DFT results

r2SCAN+rVV10 predicts that Hf0.5Zr0.5O2 in space group Pca2₁ (No. 29) ((001) film, in-plane biaxial strain +3%, a single quasi-random Hf16Zr16O64 configuration) (remark: not checked against measurements) has a lattice constant a of 5.408 Å, a unit-cell parameter b of 5.191 Å and a lattice constant c of 4.983 Å. r2SCAN+rVV10 predicts that Zr-doped rutile TiO2 (1 Zr replacing Ti in 8 formula units) (P-1 film in (101) orientation, in-plane lattice locked to RuO2, ideal rutile coordinate system) (remark: not checked against measurements; for one orientation of the dopants) has an a of 4.628 Å, a b lattice parameter of 4.466 Å, a lattice parameter c of 3.008 Å, a V per formula unit of 31.07 Å³ and a maximum angular distortion of the unit cell from 90° of 1.8 deg. PBEsol predicts that Pb-substituted anatase TiO2 with 1 Pb on the Ti sublattice and 1 vacancy on the O sublattice per 16 f.u. (most stable configuration found, fully relaxed, Pm symmetry, ideal anatase axes, a ≤ b) (remark: not checked against measurements) has an a of 3.770 Å, a b lattice parameter of 3.782 Å, a lattice parameter c of 9.676 Å, a V per formula unit of 34.48 Å³ and a maximum angular distortion of the unit cell from 90° of 1.0 deg. PBEsol gives polar orthorhombic (Pca21) HfO2 with Ba on 3.12% of the cation sites and compensating vacancies on 1.56% of the O sites ((111) film, in-plane biaxial strain +1%, a single quasi-random Hf31BaO63 configuration) (remark: not checked against measurements) a lattice constant a of 5.272 Å, a unit-cell parameter b of 5.042 Å and a lattice constant c of 5.082 Å. PBEsol predicts that anatase TiO2 with 1 In for Ti and 1 P for Ti in 8 formula units (lowest arrangement found, stress-free, space group Cm, the ideal anatase cell's axes a ≤ b) (remark: not checked against measurements) has an a of 3.649 Å, a b lattice parameter of 3.775 Å, a lattice parameter c of 10.016 Å, a V per formula unit of 34.49 Å³ and a maximum angular distortion of the unit cell from 90° of 0.3 deg. PBEsol gives h-BN-like ZnO with 33.3% Be substitution on the cation sublattice, layers constrained to be planar (cell and ions relaxed to zero stress, single Zn32Be16O48 SQS cell) (remark: not checked against measurements) a lattice constant a of 3.150 Å and a lattice constant c of 4.714 Å. Experimentally, LuAl2 (Fd-3m) has a = 7.744 Å (powder XRD). RPBE gives MgCu2-type LuAl2 an a of 7.8137 Å. LDA gives a (100) superlattice of rutile TiO2 and HfO2 (2 and 1 cation planes in turn, stress-free, space group Pnn2, the ideal rutile cell's axes) (remark: not checked against measurements; the rutile cell can't hold a distortion that may lower it) an a of 4.628 Å, a b lattice parameter of 4.625 Å, a lattice parameter c of 3.038 Å and a V per formula unit of 32.51 Å³. r2SCAN predicts that wurtzite GaN with Mg on 6.25% of the cation sites and compensating vacancies on 2.08% of the N sites (stress-free, one quasi-random Ga45Mg3N47 cell) (remark: not checked against measurements) has a lattice constant a of 3.203 Å and a lattice constant c of 5.198 Å. r2SCAN gives (Mg, Nb)-codoped GaN in the rocksalt structure (25% and 12.5% of cation sites, respectively) (cell and ions relaxed to zero stress, single Ga30Mg12Nb6N48 SQS cell) (remark: not checked against measurements) a lattice constant a of 4.290 Å. r2SCAN+rVV10 predicts that the 180° domain boundary on (11-20) in wurtzite Ga0.500Sc0.500N (armchair-type inversion domain boundary, one disorder realization with 240 sites) has a single-domain lattice constant a of 3.387 Å and a lattice parameter c of a single domain of 5.084 Å. LDA gives zinc blende AlN doped with 66.7% Ga on the cation sites (cell and ions relaxed to zero stress, single Ga32Al16N48 SQS cell) a lattice constant a of 4.418 Å. LDA gives cubic zinc-blende AlN with 8.33% of the cations substituted by Zn and 8.33% by Si (cell and ions relaxed to zero stress, single Al40Zn4Si4N48 SQS cell) (remark: not checked against measurements) a lattice constant a of 4.339 Å. r2SCAN+rVV10 gives polar orthorhombic (Pca21) ZrO2 with Y on 6.25% of the cation sites and compensating vacancies on 1.56% of the O sites ((111) film, in-plane biaxial strain -2%, a single quasi-random Zr30Y2O63 configuration) (remark: not checked against measurements) a lattice constant a of 5.230 Å, a unit-cell parameter b of 5.044 Å and a lattice constant c of 5.091 Å. LDA predicts that Sr-substituted anatase TiO2 with 1 Sr on the Ti sublattice and 1 vacancy on the O sublattice per 8 f.u. (most stable of the configurations tested, unstressed, P1 space group, axes in the ideal anatase setting with a ≤ b) (remark: not checked against measurements; the anatase cell is probably only metastable; the anatase cell is partly reconstructed) has an a of 3.576 Å, a b lattice parameter of 3.756 Å, a lattice parameter c of 10.393 Å, a V per formula unit of 34.60 Å³ and a maximum angular distortion of the unit cell from 90° of 6.0 deg. LDA gives zinc blende Al0.83Sc0.17N doped with 8.33% Lu on the cation sites (cell and ions relaxed to zero stress, single Al36Sc8Lu4N48 SQS cell) (remark: not checked against measurements) a lattice constant a of 4.476 Å. HSE06 gives polar o-ZrO2 co-doped on the cation sublattice with Al (6.25%) and W (3.12%) (cell and ions relaxed to zero stress, single Zr29Al2WO64 SQS cell) (remark: not checked against measurements) a lattice constant a of 5.309 Å, a unit-cell parameter b of 5.025 Å and a lattice constant c of 5.068 Å. LDA gives perovskite SrHfO3 ((001) film at -2% biaxial strain, space group P21/m, pseudocubic axes a ≤ b) (remark: not checked against measurements) an a of 3.956 Å, a b lattice parameter of 3.956 Å, a lattice parameter c of 4.100 Å, a V per formula unit of 64.16 Å³, a mean octahedron–anion–octahedron bond angle of 154.7 deg and a maximum angular distortion of the unit cell from 90° of 0.2 deg. r2SCAN+rVV10 gives Ti-doped layered hexagonal Al0.75Sc0.25N with charge-compensating cation vacancies (Ti on 12.5%, vacancies on 4.17% of cation sites), layers held flat (cell and ions relaxed to zero stress, single Al28Sc12Ti6N48 SQS cell) (remark: not checked against measurements) a lattice constant a of 3.418 Å and a lattice constant c of 4.278 Å. LDA predicts that the perovskite modification of YAlO3 (space group Pnma, zero stress, pseudocubic axes with a ≤ b ≤ c) (remark: this method missed its lab check) has an a of 3.652 Å, a b lattice parameter of 3.680 Å, a lattice parameter c of 3.680 Å and a V per formula unit of 49.42 Å³. r2SCAN predicts that h-BN-like Ga0.75Sc0.25N with 4.17% Gd substitution on the cation sublattice, layers constrained to be planar (cell and ions relaxed to zero stress, single Ga34Sc12Gd2N48 SQS cell) (remark: not checked against measurements) has a lattice constant a of 3.448 Å and a lattice constant c of 4.627 Å. r2SCAN+rVV10 gives the 180° domain wall on (11-20) in wurtzite Al0.958Sc0.042N (the armchair inversion boundary, one random arrangement of 240 sites) a single-domain lattice constant a of 3.122 Å and a lattice parameter c of a single domain of 4.984 Å. LDA gives B1-phase AlN with B occupying 8.33% of cation sites (cell and ions relaxed to zero stress, single Al44B4N48 SQS cell) (remark: not checked against measurements) a lattice constant a of 4.017 Å. PBEsol predicts that Ti-site-substituted SrTiO3 in the perovskite structure (1 Ce per 8 f.u.) (stress-free, space group R3, pseudocubic axes a ≤ b ≤ c) (remark: not checked against measurements) has an a of 3.956 Å, a b lattice parameter of 3.956 Å, a lattice parameter c of 3.956 Å, a V per formula unit of 61.91 Å³ and a mean octahedron–anion–octahedron bond angle of 162.4 deg.